1. Al1 O4 Ta1 (I4_1md): GGA-PBE volume 10.6 Å³/atom [experiment: Al1 O4 Ta1 (C2/m): volume 11.73 Å³/atom (diffraction)]
2. H7 K2 Ni1 (R-3m): GGA-PBE volume 13.3 Å³/atom
3. Co1 Pd2 Rh2 Sr1 (Cmmm): r²SCAN volume 17.5 Å³/atom
4. B2 Co3 Gd1 (P6/mmm): r²SCAN volume 10.8 Å³/atom [experiment: volume 11.15 Å³/atom (diffraction)]
5. TiV2Cl6 (Pnn2): r²SCAN+U+rVV10 volume 21.6 Å³/atom
6. Mg2ZnN2 (C2/m): HSE volume 11.9 Å³/atom
7. Ti9O (C2/m): GGA-PBE volume 16.0 Å³/atom
8. chalcopyrite BeGeAs2: r²SCAN volume 19.8 Å³/atom
9. 2H-TaTe2: r²SCAN+rVV10 volume 27.6 Å³/atom [experiment: TaTe2 (C2/m): volume 26.32 Å³/atom (diffraction)]
10. Br1 N1 O1 (Pnma): r²SCAN+D4 volume 20.6 Å³/atom
11. Cu2 La1 (P6/mmm): r²SCAN volume 20.6 Å³/atom [experiment: volume 20.81 Å³/atom (diffraction)]
12. NaTl-type LiZn (Fd-3m): GGA-PBE volume 14.6 Å³/atom [experiment: volume 15.14 Å³/atom (diffraction)]
13. Br5 Fe3 O2 (C2): r²SCAN+U+rVV10 volume 28.8 Å³/atom
14. CN2S2Cl (Cmmm): r²SCAN+D4 volume 24.0 Å³/atom [experiment: CN2S2Cl (P21/c): volume 18.85 Å³/atom (180 K, diffraction)]
15. NaCaRh2In2 (P21/m): r²SCAN volume 21.5 Å³/atom
16. MnCoPdAl (F-43m): r²SCAN volume 13.2 Å³/atom